First-principles data

ordered NaAl0.5Ga0.5Se2 in I-42m, tetragonal
functional: DFT-r2SCAN
volume: 23.1 Å^3/atom

ordered Cd0.5Hg0.5Te in Pmn21, orthorhombic
functional: DFT-PBEsol
volume: 36.4 Å^3/atom

Ti4O2PSe in P-6m2, hexagonal
functional: MACE-MPA-0 (machine-learned potential)
volume: 12.7 Å^3/atom

AuInSn in P63mc, hexagonal
functional: SCAN+rVV10
volume: 23.5 Å^3/atom

Mg6S5Se in C2/m, monoclinic
functional: PET-MAD-S 1.6 (machine-learned potential)
volume: 18.1 Å^3/atom

CdAl2Te4 in I422, tetragonal
functional: DFT-r2SCAN
volume: 31.1 Å^3/atom

SrCu2O2 in I41/amd, tetragonal
functional: r²SCAN+rVV10
volume: 14.3 Å^3/atom

LiMoOsGa in F-43m, cubic
functional: DFT (LDA)
volume: 13.3 Å^3/atom

γ-tellurium dioxide
functional: optB88-vdW
remark: doubtful: it relaxed to a cell whose proportions differ from the given one's by over 8%
volume: 15.7 Å^3/atom
experimental value: volume 15.23 Å³/atom (diffraction)

Ca2PdPtGa4Sn2 in Amm2, orthorhombic
functional: PET-OMat-S (machine-learned potential)
volume: 21.9 Å^3/atom

Ca2AlNbO6 in I4/m, tetragonal
functional: DFT-HSE06
volume: 11.1 Å^3/atom

AgBPbO4 in I-4
functional: DFT-PBEsol
volume: 13.7 Å^3/atom

hexagonal zinc sulfide, (10-10) in-plane biaxial strain of +1%
functional: CHGNet 0.3.0+D3(BJ) (machine-learned potential)
volume: 19.7 Å^3/atom
experimental value: unstrained ZnS (P63mc): volume 19.81 Å³/atom (diffraction)

CaZrN2 in R-3m, rhombohedral, under 1.5 GPa pressure
functional: r²SCAN+rVV10
volume: 13.1 Å^3/atom

Ag2CdHfSe2Te2 in Fmm2, orthorhombic
functional: DFT-r2SCAN
volume: 30.7 Å^3/atom

Al4N3P in Cm, monoclinic
functional: DFT-HSE06
volume: 12.5 Å^3/atom

ordered BaZr0.5Hf0.5O3 in P4/mmm, tetragonal
functional: DFT-r2SCAN
volume: 14.7 Å^3/atom

strontium peroxide (SrO2) in Cmcm, orthorhombic, under uniaxial strain of +1.5% in the [001] direction
functional: DFT-r2SCAN
volume: 17.5 Å^3/atom
experimental value: unstrained SrO2 (I4/mmm): volume 13.76 Å³/atom (diffraction)

NaYSSe in R3m
functional: DFT-r2SCAN
volume: 24.0 Å^3/atom

BaCuO4 in P-1
functional: LDA+U
volume: 13.5 Å^3/atom

ordered Mg0.25Zn0.75S in Pm, monoclinic
functional: r²SCAN+D3(BJ)-ATM
volume: 20.1 Å^3/atom

Si3Ge2Sn in I-4m2, tetragonal
functional: r²SCAN+rVV10
volume: 23.0 Å^3/atom

BaMg6Al2 in P4/mmm, tetragonal
functional: DFT-r2SCAN
volume: 25.0 Å^3/atom

Ta2Nb2Ru in I4/mmm, tetragonal
functional: BLYP
volume: 17.9 Å^3/atom